First-principles data

crystal; space group; system; method; remark; result; experimental value
ordered Hf0.5Zr0.5As2; Pmn2_1, #31; +3% biaxial strain in the (100) plane; revPBE; -; computed band gap 0.00 eV; -
Ga1 Mg14 W1; Amm2, #38; -; PW91; doubtful: it includes the strain energy of another functional's geometry; energy of formation 0.13 eV/atom; -
indium monoarsenide; -; -; r2SCAN; doubtful: so small a gap may close between the k-points; computed band gap 0.08 eV; band gap = 0.36 eV
ordered CoS0.5Se0.5; P2_1/m, #11; -; PBE; -; energy of formation -0.25 eV/atom; -
O6 Ru1 Sn1 Sr2; P4/mcc, #124; -; PBEsol; -; "density 6.464 g/cm³; mean distance to the nearest neighbour 2.108 Å; lattice constant a 5.601 Å; lattice constant c 8.042 Å"; -
As2 Ga2 In3 Sb3; Cm, #8; -1.5% uniaxial strain along [100]; PBEsol; -; computed band gap 0.00 eV; -
MgLaYO4; I4mm; on the lattice of MgLaScO4; r2SCAN; -; computed smallest direct gap 3.403 eV; -
GaAlNP; P3m1; -; r2SCAN+D3(BJ); doubtful: it includes the strain energy of another functional's geometry; energy of formation -0.50 eV/atom; -
Ge1 Si5; P3m1, #156; at 1 GPa; PET-OMAD-S (machine-learned potential); -; volume 20.2 Å³/atom; -
cubic perovskite caesium lead chloride; -; -; r2SCAN; -; "shear modulus (Hill average) 10.49 GPa; Young's modulus (Hill average) 27.60 GPa; elastic constant C11 57.95 GPa; elastic constant C12 8.44 GPa; elastic constant C44 5.39 GPa"; shear modulus = 5.67 GPa (cubic perovskite, single crystal, 323 K, isotropic Hill average from single-crystal elastic constants, ultrasonic pulse), C44 = 5.04 GPa (by ultrasound)
Sn4Hg2Se3Te3; P2/m; at 4 GPa; r2SCAN; -; computed band gap 0.00 eV; -
AsNbO4; Pmn21; -; SevenNet-0+D3(BJ) (machine-learned potential); -; highest zone-centre vibration of the computed cell 854.5 cm⁻¹; -
ordered Sc0.8Ga0.2N; I4/mmm, #139; -; PET-OMAD-S (machine-learned potential); without LO-TO splitting; top optical phonon 701 cm-1; -
half-Heusler yttrium platinum bismuth; -; +2% uniaxial strain along [111]; r2SCAN; -; volume 25.3 Å³/atom; -
ordered Sc0.5In0.5N; R-3m, #166; -; PET-OMat-S (machine-learned potential); -; volume 12.3 Å³/atom; -
N2 O1 Si1 Ti1; Cm, #8; -; PBE; -; mean distance from the Ti site to its 4 nearest neighbours 1.933 Å; -
zinc-blende GaP; F-43m; -; PET-OMat-S (machine-learned potential); -; "shear modulus (Hill average) 49.76 GPa; Young's modulus (Hill average) 122.3 GPa; elastic constant C11 122.1 GPa; elastic constant C12 51.54 GPa; elastic constant C44 62.67 GPa; Poisson's ratio (Hill average) 0.229"; shear modulus = 55.3 GPa (isotropic average of measured elastic constants), Young's modulus = 139 GPa (polycrystal, 298 K), C11 = 141.2 GPa (cubic ZnS structure), C12 = 63 GPa (zincblende), C44 = 70.3 GPa (298 K), Poisson's ratio = 0.305 (298 K)
As1 Cl2 K1 Ti1; P-6m2, #187; -; GW (G₀W₀@PBE); -; computed smallest direct gap 1.370 eV; -
L12 Pt3Ag; -; -; r2SCAN; -; computed band gap 0.00 eV; -
orthorhombic PVO4; Cmcm, #63; -; r2SCAN+D3(BJ)-ATM; not the ground state; net moment 0.33 μB/atom; -
Na6AsPSe8; P-4; +1.5% biaxial strain in the (001) plane; PBEsol; -; "energy relative to the unstrained cell 1.128 meV/atom; mean in-plane stress, positive in tension 0.602 GPa"; -
layered perovskite Sr2MoO4; I4/mmm; at 6 GPa; PBEsol; -; volume 13.3 Å³/atom; -
sodium azide; C2/m, #12; at 4.5 GPa; PBEsol; without LO-TO splitting; top optical phonon 2287 cm-1; -
ZrTaCl6; Fm-3m; -; PBE; -; lowest optical phonon at the zone centre (negative if imaginary) -34.44 cm⁻¹; -
C3 Ge2 Si4 Ta1; P3m1, #156; at 2 GPa; rVV10; -; "lattice constant a 3.045 Å; lattice constant c 17.94 Å; density 5.469 g/cm³; mean distance to the nearest neighbour 2.092 Å; shortest distance from Ta to its first shell of neighbours 2.120 Å; longest distance from Ta to its first shell of neighbours 2.120 Å"; -
Ge2 N8 Si3 Zr1; Pm, #6; -; PBEsol; -; volume 12.0 Å³/atom; -
1T-platinum(IV) selenide; -; -3% biaxial strain in the (0001) plane; rev-vdW-DF2; -; lowest optical phonon at the zone centre (negative if imaginary) 170.5 cm⁻¹; -
Ge1 Hf1 Si1 Te8 Zr1; -; nanosheet; revPBE; doubtful; electron affinity 3.88 eV; -
InAlPAs; Pmm2; -; revPBE+D3(BJ); -; computed band gap 0.93 eV; -
Cu3 Sn1; P6_3/mmc, #194; -; PBEsol; -; "density 9.263 g/cm³; mean distance to the nearest neighbour 2.602 Å; lattice constant a 5.489 Å; lattice constant c 4.251 Å; mean distance from the Cu site to its 12 nearest neighbours 2.688 Å"; Cu3 Sn1 (phase not stated): density = 8.9 g/cm³ (298 K)
C1 Hf2 N3 Ti2; R3m, #160; -; r2SCAN; -; energy of formation -1.77 eV/atom; -
Mo1 S1 Se1; -; nanosheet, +2% biaxial strain in its plane; PBE0@PBE; -; electron affinity 3.74 eV; -